First-principles data

Formula  Symmetry  Case  Method  Remark  Result  observed
Li3Nb3Fe2OsSn3  Imm2  -  mBEEF  doubtful  directional harmonic mean hole mass ⟨1/m$_h$*⟩⁻¹ 0.754 mₑ  -
KBrF$_2$  R$\bar{3}$m, no. 166  -  HSE06  -  cell length a 4.317 Å; lattice parameter c 18.27 Å; mass density 2.653 g cm⁻³; mean NN distance 2.153 Å  -
TeSe$_3$O$_8$  Pm, no. 6  -  rVV10  -  directional harmonic mean hole mass ⟨1/m$_h$*⟩⁻¹ 2.276 mₑ; largest normal-mode wavenumber at the simulation cell's Brillouin-zone center 852.9 cm⁻¹  -
CdBeZn$_2$S$_4$  P3m1, no. 156  -  r²SCAN  -  enthalpy of formation -0.94 eV atom⁻¹  -
SrBe2PAs  I4mm  -  SevenNet-0 (machine-learned potential)  without LO-TO splitting  highest-frequency Γ mode without LO–TO splitting 512 cm⁻¹  -
Co$_2$NiCdN  P4/mmm, no. 123  -  r²SCAN  -  net magnetization 0.63 μB/atom  -
Mg3AsClI2  Pm  -  PBEsol  -  electron band mass 0.25 mₑ  -
GaAl$_3$N$_4$  P3m1, no. 156  -  GW (G0W0@LDA)  -  calculated E$_{gap}$ 4.88 eV  GaAl3N4 (alloy, P63mc): band gap 5.2 eV (film, doped, 295 K, photoluminescence)
Sn$_4$SiGe$_3$  Cm, no. 8  -  PBEsol  -  largest normal-mode wavenumber at the simulation cell's Brillouin-zone center 350.2 cm⁻¹; alloy formation enthalpy from the P$\bar{6}$m2 parent compounds SnGe and SnSi 2.691 meV atom⁻¹  -
V3Mo3Ge2  R32  -  PBEsol  -  DOS within ~0.2 eV of E$_F$ 0.415 states/eV per atom; shear modulus (VRH average) 126.8 GPa; Young's modulus (Voigt–Reuss–Hill average) 321.9 GPa; elastic constant C$_{11}$ 397.1 GPa; elastic constant C$_{12}$ 148.4 GPa; elastic constant C$_{13}$ 154.3 GPa  -
Y6Zn3AlGa2  Immm  -  HISS  -  calculated E$_{gap}$ 0.00 eV  -
magnesium aluminate spinel  Fd$\bar{3}$m, no. 227  (111) in-plane biaxial strain of -0.8%  HSE06  -  calculated E$_{gap}$ 7.30 eV  -
InGaS$_2$  Pmn2$_1$, no. 31  -  r²SCAN  -  first-shell S bond distance (max.) 2.536 Å  -
Cu2AlGaO4  P-3m1  1 + 1 superlattice  PBEsol  -  volume per atom 10.4 Å^3/atom  -
Hf$_2$Ru$_3$Ni  R$\bar{3}$m, no. 166  -  r²SCAN  -  enthalpy of formation -0.40 eV atom⁻¹  -
GaAl$_2$N$_3$  P3m1, no. 156  external pressure of 1.5 GPa  PET-OMAD-S (machine-learned potential)  -  volume per atom 10.7 Å^3/atom  -
NbRuAs  F$\bar{4}$3m, no. 216  -  LDA  -  volume per atom 16.8 Å^3/atom  -
Cd$_4$Te$_3$O  P$\bar{4}$3m, no. 215  -  LAK  doubtful: it includes the strain energy of another functional's geometry  enthalpy of formation -0.66 eV atom⁻¹  -
Ba$_2$Ni  R$\bar{3}$m, no. 166  -  HSE06  -  calculated E$_{gap}$ 0.00 eV  -
MgMoCu2  P4/mmm  -  r²SCAN  -  K$_0$ 131 GPa  -
V$_2$Al$_3$  C2/m, no. 12  -  PBEsol  -  enthalpy of formation -0.23 eV atom⁻¹  -
MgAg$_2$SiSe$_4$  I$\bar{4}$2m, no. 121  -  vdW-DF-cx  without LO-TO splitting  highest-frequency Γ mode without LO–TO splitting 408 cm⁻¹  -
ScIn$_2$AlN$_4$  R$\bar{3}$m, no. 166  -  PBEsol  -  static dielectric constant 38.0  -
RbIrSe$_2$  R3m, no. 160  -  PET-OMat-S (machine-learned potential)  without LO-TO splitting  highest-frequency Γ mode without LO–TO splitting 208 cm⁻¹  -
Nb$_3$In  P4/mmm, no. 123  -  r2SCAN+SOC  -  volume per atom 18.8 Å^3/atom  Nb3In (Pm-3n): volume 18.64 Å³/atom (diffraction)
Ni$_2$CuIn  I4/mmm, no. 139  -  PET-OMat-S (machine-learned potential)  -  enthalpy of formation -0.08 eV atom⁻¹  -
ZnScGaSe$_2$STe  P1, no. 1  -  r²SCAN  -  static dielectric constant 10.0  -
MgRh$_2$AgB  P4/mmm, no. 123  -  HSE06  -  DOS within ~0.2 eV of E$_F$ 0.099 states/eV per atom  -
SrCaGe2Se4  P2/m  -  r2SCAN+rVV10  -  volume per atom 25.3 Å^3/atom  -
Sb$_2$Ga$_2$Al$_3$As$_7$  R3m, no. 160  -  SCAN+rVV10  doubtful: it includes the strain energy of another functional's geometry  enthalpy of formation -0.17 eV atom⁻¹  -
Ga$_3$PAs$_2$  P3m1, no. 156  -  r²SCAN  -  cell length a 3.955 Å; lattice parameter c 9.693 Å; mass density 4.931 g cm⁻³; mean NN distance 2.405 Å  -
Mg$_2$Hg$_2$ZnS$_5$  R3m, no. 160  -  HSE06  -  calculated E$_{gap}$ 1.49 eV  -